[optB88-vdW] SrAg2S2 [I4/mmm, no. 139]: formation energy = -1.03 eV per atom
[SOGGA] Cr7Pb [I4/mmm, no. 139], lattice parameters set to Cr7Ga values (remark: doubtful): DOS within ~0.2 eV of EF = 0.743 states/eV per atom, degree of spin polarisation around EF = -10.46 %, maximum site-projected spin moment = 0.776 μ_B
[GGA-PBEsol] W6Ru7 [R-3m, no. 166]: DOS within ~0.4 eV of EF = 1.000 states/eV per atom, Voigt–Reuss–Hill shear modulus = 43.02 GPa, Young's modulus (Voigt–Reuss–Hill average) = 123.7 GPa, elastic modulus C11 = 409.5 GPa, elastic modulus C12 = 353.3 GPa, elastic modulus C13 = 218.6 GPa
[r2SCAN+D3(BJ)] bromine [Cmce, no. 64]: theoretical VBM–CBM gap = 1.65 eV
[GGA-PBEsol] Cr8Co [I4/mmm, no. 139], uniaxial strain ε = -1.2% along [100]: lattice parameter c = 2.827 Å, density = 7.930 g/cm3, mean NN distance = 2.413 Å, shortest Cr nearest-neighbour distance = 2.397 Å, maximum distance from Cr to its first-shell neighbors = 2.450 Å, mean ε_trans = 0.349 %
[PET-OMat-S (machine-learned potential)] W2ZrPd4Ge2Si2 [Immm] (remark: without LO-TO splitting): ω_max(Γ) = 379 1/cm
[DD-r2SCANH] NaCl-type strontia, ε_biax = +3% in the (110) plane, all other strains zero: theoretical VBM–CBM gap = 5.82 eV [lab value: unstrained SrO (Fm-3m): band gap = 5.7 eV]
[GGA-PBEsol] Li2Al2SiS6 [Cc, no. 9]: incompressibility = 34 GPa